Calculated properties

DFT-PBEsol run on indium gallium scandium nitride (InGa5Sc2N8) (P-42m) finished: V/N = 12.5 A^3/atom
DFT-r2SCAN run on Ir, at 20 gigapascals finished: V/N = 13.6 A^3/atom [measured: Ir (Fm-3m) at ambient pressure: volume = 14.15 Å³/atom (diffraction)]
HSE06@PBE run on AlBN2 (P3m1), biaxial ε∥ = +2%, (0001) plane finished: theoretical Eg (direct) = 6.202 eV
rev-vdW-DF2 run on MoSeTe (P6_3mc) finished: lattice parameter a = 3.418 Å, length of lattice vector c = 13.49 Å, density = 7.359 g/cc, average distance from each atom to its closest neighbor = 2.610 Å
DFT-PBE run on Sb (Pm-3m) (remark: doubtful) finished: density of states within about 0.4 eV of the Fermi energy = 0.487 states/eV per atom
DFT-r2SCAN run on tin silicide (Sn3Si5) (P-43m) finished: bulk modulus = 71 GPa
HSE06@PBE run on SiGe (C2/c) finished: theoretical Eg (direct) = 1.204 eV
PET-OMat-S (machine-learned potential) run on Ag2PdSn (P4/nmm) finished: bulk modulus = 86 GPa
DFT-PBE run on WMoCu3Al3 intermetallic (Pmm2), +0.8% uniaxial deformation along [100] finished: longest Al bond length in the first coordination shell = 2.848 Å, strain averaged over the two transverse directions = -0.331 %
DFT-PBE run on Ni3Pb2Si3P6 (I-43m) finished: V/N = 17.6 A^3/atom
DFT-r2SCAN run on CrOCl, nanosheet, biaxial in-plane strain ε = +1.6% finished: theoretical band gap = 1.73 eV
PBE+D3(BJ) run on CaZnAsI (P3m1) finished: V/N = 31.3 A^3/atom
MACE-MPA-0 (machine-learned potential) run on chromium manganese telluride (CrMnTe2) (P-3m1) (remark: doubtful: it relaxed to a cell whose proportions differ from the given one's by over 8%) finished: formation energy per atom = -0.11 eV per atom
DFT-PBE run on magnesium zinc cadmium oxide (Mg4ZnCdO6) (Pm) finished: electron band mass = 0.28 m0
DFT-PBEsol run on hafnium zirconium tungsten fluoride (HfZr2WF12) (R-3m) (remark: doubtful: it relaxed to a cell whose proportions differ from the given one's by over 8%) finished: formation energy per atom = -3.02 eV per atom
revTPSS run on magnesium hafnium zirconium oxide (Mg2HfZrO6) (P4/mmm) (remark: doubtful: it includes the strain energy of another functional's geometry) finished: formation energy per atom = -2.57 eV per atom